## monoclinic AuInNi4 (C2/m), at 2.5 gigapascals
DFT (r2SCAN) results
mean atomic volume: 12.9 Å³ per atom

## triclinic C7H3ClN2O2 (P-1), at 6 gigapascals
PET-MAD-S 1.6+D3(BJ) (machine-learned potential) results
mean atomic volume: 9.8 Å³ per atom
measured: C7H3ClN2O2 (P-1) at ambient pressure: volume = 12.91 Å³/atom (294 K, diffraction)

## Pt2B (P63/mmc)
MACE-MPA-0 (machine-learned potential) results
mean atomic volume: 13.2 Å³ per atom

## tetragonal Co2NiTi (P4/mmm), at 7.5 gigapascals
MACE-MPA-0 (machine-learned potential) results
mean atomic volume: 11.4 Å³ per atom

## Mo4Te5S3 (Cm)
r2SCAN+rVV10 results
mean atomic volume: 22.9 Å³ per atom

## tetragonal potassium hexabromotitanate (K2TiBr6) (I4/m)
hybrid DFT (HSE06) results
mean atomic volume: 32.7 Å³ per atom

## Cd4ZnSe5 (I-4)
Stillinger-Weber (force field) results
mean atomic volume: 26.6 Å³ per atom

## Ti5W4Al (P4/mmm)
DFT (LDA) results
mean atomic volume: 15.3 Å³ per atom